DFT results

Crystal	Space group	System	Method	Remark	Result	expt.
V4GeSiN2	P-6m2	neutral vanadium-site vacancy (v_V) (site 2 of 2), 32-atom simulation cell	r2SCAN meta-GGA	-	N(E) within ~0.4 eV of E_F 0.679 states/eV per atom	-
InGaAl2P2Sb2	Cm	-	r2SCAN meta-GGA	-	mean Ga–neighbor distance (4 nearest neighbors) 2.547 Å; mean In–neighbor distance (4 nearest neighbors) 2.672 Å	-
VRhNiZn	P4mm	-	SCAN+rVV10	-	theoretical energy band gap 0.00 eV	-
In3Ga2AsSb4	C2	Ge-for-Ga substitution (Ge_Ga) (site 2 of 2), site fraction 1/6	r2SCAN meta-GGA	-	unit cell dimension a 6.319 Å; unit-cell parameter b 31.60 Å; length of lattice vector c 4.457 Å; average of the 4 shortest interatomic distances from the doping site 2.726 Å; relative variation of the volume per atom 0.866 %	-
delafossite silver gallium oxide	R-3m	Sc-for-Ga substitution (Sc_Ga), site fraction 1/7	PET-OMat-S+D3(BJ) (machine-learned potential)	-	substitution energy E_sub -3.80 eV	-
Sc2SbS	R3m	-	DFT (PBEsol)	-	average volume per atom 20.3 Å3/atom	-
NbMo4Cr	P4/mmm	(110) surface, 8.8 Å film	r²SCAN+rVV10	-	theoretical energy band gap 0.00 eV	-
KErTe2	R-3m	-	DFT (PBEsol)	-	average volume per atom 34.3 Å3/atom	volume = 34.06 Å³/atom (diffraction)
AsP	P21/m	Si-for-As substitution (Si_As), site fraction 1/16	MACE-MPA-0 (machine-learned potential)	doubtful: it includes the strain energy of another functional's geometry	substitution energy E_sub 0.58 eV	-
TaW3S4Se4	Cm	As substituting for Se (site 4 of 4), 1 in 8	r²SCAN+D3(BJ)	-	unit cell dimension a 25.36 Å; unit-cell parameter b 3.261 Å; length of lattice vector c 5.670 Å; average of the 3 shortest interatomic distances from the doping site 2.575 Å; relative variation of the volume per atom -0.278 %	-
Lu3ScC3	Cc	-	PET-OMat-S (machine-learned potential)	-	transverse elastic wave velocity in the polycrystal 2.003 km/s; Debye temperature derived from elastic moduli 268.4 K	-
Bi3SbS2Te4	Pm	-	HISS	-	theoretical lowest direct bandgap 0.934 eV	-
1T-platinum diselenide	P-3m1	Ag-for-Pt substitution (Ag_Pt), site fraction 1/9	v2-sregTM	-	N(E) within ~0.4 eV of E_F 0.269 states/eV per atom	-
ScAuIn	P-6m2	-	MACE-MPA-0 (machine-learned potential)	without LO-TO splitting	highest Γ-point phonon frequency 181 cm-1	-
CsHSe	-	(100)-cut slab, ≈10-Å-thick layer with the outermost Cs substituted by Na, indices in the ordered crystal's lattice basis	HSE06 hybrid DFT	-	theoretical lowest direct bandgap 3.469 eV	-
nine-layer rhombohedral barium ruthenate	-	-	AM05	-	N(E) within ~0.4 eV of E_F 0.607 states/eV per atom	-
K2RuF6	P-3m1	neutral F vacancy, 27-atom cell	r2SCAN meta-GGA	-	average outward displacement of the defect's nearest neighbors -0.085 Å; greatest distance moved by any host atom 0.345 Å	-
Ti3InN	Pm-3m	Si substituting for Ti, 1 in 24	optPBE-vdW	doubtful: it includes the strain energy of another functional's geometry	substitution energy E_sub 2.76 eV	-
Li2O	P42/mnm	(001) surface, 13.8 Å film	mTASK	doubtful: the result may have an error that comes from the set-up or the analysis	theoretical lowest direct bandgap 4.820 eV	-
SrZrO3 (SZO)	C2/c	(110) slab, d_slab = 11.1 Å	HSE12	-	theoretical lowest direct bandgap 4.003 eV	-
TlLaCu2Cl6	R-3	-	DD-RSH-CAM	doubtful: the result may have an error that comes from the set-up or the analysis	threshold energy for strong absorption (10 per micrometer) 6.928 eV	-
Sc2AlNbO7	Cm	-	HSE06 hybrid DFT	-	heat of formation -3.29 eV/atom	-
Fe6GeSi	P4/mmm	Mn-for-Fe substitution (Mn_Fe) (next to 8 Fe and 4 Ge), site fraction 1/24	PBEsol+DMFT	-	largest persistent d-electron local moment in the paramagnet 2.372 μB; maximum equal-time d-shell moment 2.865 μB	-
La2ZrO5	Cmcm	Y-for-La substitution (Y_La), site fraction 1/8	PET-OMat-S+D3(BJ) (machine-learned potential)	-	substitution energy E_sub -0.29 eV	-